[MEAM (force field)] Mn (Fm3̄m, #225): V/N = 13 Å³/atom; vs experiment: Mn (I-43m): volume = 12.21 Å³/atom (298 K, diffraction)
[PET-MAD-S 1.6 (machine-learned potential)] GaSb (I-4m2), -2.25% uniaxial strain along [110], other dimensions held: lowest zone-centre optic mode frequency (negative when imaginary) = 75.71 cm-1
[DFT (PBEsol)] Sc4Al3N7 (Immm), +1.2% biaxial strain in the (001) plane: calculated Eg^dir = 0.801 eV
[SevenNet-0 (machine-learned potential)] Zn₃P₂ (Pn3̄m, #224): enthalpy of formation = 0.0 eV/atom; vs experiment: Zn3P2 (P42/nmc): formation enthalpy = -173 kJ/mol (give or take 0.022, from black phosphorus, at 298 K, from electromotive forces of galvanic cells)
[PBE+D3(BJ)] CuPt-ordered InGaP₂ (R3m, #160), biaxially strained by +3% in the (0001) plane: calculated band gap = 0.5 eV; vs experiment: unstrained InGaP2 (CuPt-ordered, R3m): band gap = 1.8 eV (298 K, spontaneously ordered sample, approximate value)
[DFT (PBEsol)] hexagonal La2O3 (P-3m1), +1.5% biaxial strain in the (0001) plane: low-frequency dielectric constant = 29; vs experiment: unstrained La2O3 (P-3m1): static permittivity = 30 (approximate)
[DFT (PBEsol)] CrN (P6₃/mmc, #194), at the lattice parameters of MoN: average nearest-neighbor distance ⟨dNN⟩ = 2.156 Å, mean distance between the chromium site and the 6 closest atoms = 2.156 Å
[DFT (PBEsol)] FePdNi₂ (Pmm2, #25), +0.75% shear, axes [010] and [100]: mean density of states in a window of roughly ±0.2 eV centred on EF = 0.793 states/eV per atom, spin polarisation near the Fermi level = -62.65 %, largest on-site spin moment = 3.040 μB, ΔE vs. the undeformed cell = 0.270 meV per atom, shearing stress = 0.976 GPa
[DFT (LDA)] BaSnS₂ (P2₁/c, #14): harmonic mean of the directional hole effective masses = 0.397 m_e
[GFN1-xTB (tight binding)] GaAs, ε = -4.5% along [111], all other strain components zero: ΔE vs. the undeformed cell = 16.38 meV per atom, uniaxial stress (tension positive) = -5.165 GPa
[PBE+D3] Cd2ZnCl6, sheet, +1.2% biaxial strain in its plane: VBM depth below vacuum = 8.0 eV
[optB88-vdW] GeSi₅N₈ (I4̄, #82) (remark: doubtful): harmonic mean of the directional hole effective masses = 1.432 m_e
[SevenNet-0 (machine-learned potential)] Fe2GaSb (P21), -2.4% biaxial strain in the (001) plane: V/N = 14 Å³/atom
[PET-OMat-S (machine-learned potential)] L10 PtPd (P4/mmm), -0.75% biaxial strain in the (001) plane: V/N = 15 Å³/atom
[DFT (PBEsol)] monoclinic NiP₂ (C2/c, #15), biaxially strained by -1.6% in the (100) plane: first-shell P bond distance (max.) = 2.221 Å, lattice strain Δd/d0 of the (100) planes = 1.773 %
[DFT (PBE)] Ge6SnSe7 (I4/mmm): mass per unit volume = 5.524 g cm⁻³, average nearest-neighbor distance ⟨dNN⟩ = 2.706 Å, lattice parameter along the a axis = 4.058 Å, c-axis lattice parameter = 40.43 Å, mean distance between the germanium site and the 6 closest atoms = 2.868 Å
[PET-OMAD-S (machine-learned potential)] ZrTe₂, isolated sheet, ε_biax = +1.5% in plane (remark: without LO-TO splitting): maximum zone-center phonon frequency (no LO-TO splitting) = 218 cm-1
[MACE-MPA-0 (machine-learned potential)] Cr₃Si (Fm3̄m, #225), biaxially strained by +3% in the (110) plane: ΔE vs. the undeformed cell = 16.04 meV per atom, average in-plane stress (tensile positive) = 7.102 GPa
[HSEsol] CdZn₄O₅ (I4̄m2, #119): calculated band gap = 1.8 eV
[PBE0] wurtzite InP (P6₃mc, #186): calculated Eg^dir = 1.783 eV; vs experiment: InP (P63mc): band gap = 1.42 eV (nanostructure, 300 K, photoluminescence)
[DFT (LDA)] tetragonal ZrOS, biaxially strained by +1% in the (001) plane: calculated Eg^dir = 0.641 eV
[DFT (PBEsol)] TaNbW2O8 (Cmm2), -2% biaxial strain in the (010) plane: calculated band gap = 0.0 eV
[DFT (PBE)] GaAlPSb (Pmm2): calculated Eg^dir = 0.338 eV
[AM05] BaTi₂HfO₆ (R32, #155): magnetization M = 0.2 Bohr magnetons per atom
[PBE+D3(BJ)] Hf₂SSe₂Te (P3m1, #156), P3m1 ordering, 40% unlike pairs: lattice parameter along the a axis = 3.709 Å, c-axis lattice parameter = 12.36 Å, mass per unit volume = 7.607 g cm⁻³, average nearest-neighbor distance ⟨dNN⟩ = 2.655 Å
[PBE+D3(BJ)] TiSnS3Se (P3m1), +2.4% biaxial strain in the (0001) plane: lattice parameter along the a axis = 3.644 Å, c-axis lattice parameter = 11.36 Å, mass per unit volume = 4.344 g cm⁻³, average nearest-neighbor distance ⟨dNN⟩ = 2.537 Å, shortest Se nearest-neighbour distance = 2.609 Å, first-shell Se bond distance (max.) = 2.609 Å
[PET-OMat-S (machine-learned potential)] CoPt₂NiGe₄ (Pm, #6): Voigt–Reuss–Hill shear modulus = 56.96 GPa, isotropic Young's modulus in the Voigt–Reuss–Hill (VRH) scheme = 150.1 GPa, Voigt-Reuss-Hill Poisson ratio ν_VRH = 0.318, polycrystalline longitudinal sound velocity = 4.424 km/s, transverse sound velocity vt of the polycrystalline aggregate = 2.285 km/s, Debye temperature derived from elastic moduli = 307.5 K
[MACE-MPA-0 (machine-learned potential)] ScNiAs (F4̄3m, #216): Voigt–Reuss–Hill shear modulus = 68.11 GPa, isotropic Young's modulus in the Voigt–Reuss–Hill (VRH) scheme = 174.9 GPa, elastic stiffness coefficient c11 = 209.1 GPa, elastic stiffness coefficient c12 = 97.65 GPa, elastic stiffness coefficient c44 = 77.91 GPa, Voigt-Reuss-Hill Poisson ratio ν_VRH = 0.284
[DFT (PBEsol)] Si₃As₄ (P31c, #159), biaxially strained by -1.2% in the (0001) plane: V/N = 22 Å³/atom
[DFT (r2SCAN)] face-centered cubic Ta: mass per unit volume = 16.08 g cm⁻³, average nearest-neighbor distance ⟨dNN⟩ = 2.978 Å, lattice parameter along the a axis = 4.212 Å, mean distance between the tantalum site and the 12 closest atoms = 2.978 Å; vs experiment: Ta (cubic, Im-3m): density = 16.6 g/cm³
[DFT (PBEsol)] ScTaC₂ (R3̄m, #166): V/N = 11 Å³/atom
[PBE0@PBE] In₂GaAlO₆ (R3, #146): calculated band gap = 4.4 eV